compound, symmetry, case, measured, functional, calculated band gap [eV]
ilmenite-type zinc metastannate, -, at 10 gigapascals, "ZnSnO3 (R-3) at ambient pressure: band gap 3.7 eV (powder, optical absorption)", SCAN0, 4.8
Ag2Cd2InGa, Pm, -, -, optB88-vdW, 0.0